* K4CdCl6 (01-12) surface (space group R-3c), outermost layer Cl, subsurface 2 K, from the bulk band edges: r2SCAN+rVV10 electron affinity (EA) 2.51 eV
* BaAl4O7 (space group Pmn21), O vacancy, site 4b at 0.13 0.73 0.83: r2SCAN with HSE06 band edges (remark: further charges may be stable) (2+/0) transition level above the valence band 3.87 eV, (2+/0) transition level below the conduction band 2.19 eV
* cubic perovskite SrGeO3 (1 0 0) surface, outermost layer SrO, subsurface GeO2: r²SCAN vacuum work function 2.91 eV
* BxAl1−xN (x = 0.75) (space group P63/mmc), chemically disordered alloy: HSE (remark: The cell didn't keep the structure that is given, since its atoms moved up to 1.1 Å from their sites, so its values are those of a distorted form) computed band gap in the presence of spin-orbit coupling 3.92 eV
* Nb3Rh (space group Pm-3n), (111) surface, ending in half a plane of Rh over 3 Nb: r²SCAN vacuum work function 3.77 eV
* Cu2CdSiS4 (space group Pmn21): r²SCAN mean atomic volume 19.1 Å^3/atom; vs experiment: volume 19.24 Å³/atom (diffraction)
* Ag3NSeO3 (space group R3c), N vacancy: HSE (+/0) donor level above the valence band 1.06 eV, (+/0) donor level below the conduction band 0.79 eV, (0/−) acceptor level above the valence band 1.40 eV, (0/−) acceptor level below the conduction band 0.45 eV
* Co5Ga6 (0 1 1) surface (space group Immm), outermost layer Ga, subsurface Co and Ga: r²SCAN site-projected magnetic moment of the outermost Co atoms 1.41 μ_B